DFT results

Q: What does GGA-PBE give for the (010) surface of monoclinic ZrO2 (space group P21/c) (7.9 Å film)?
A: The calculated band-gap energy is 2.0 eV.
Experimentally, bulk ZrO2 (P21/c) has a band gap of 5.3 eV.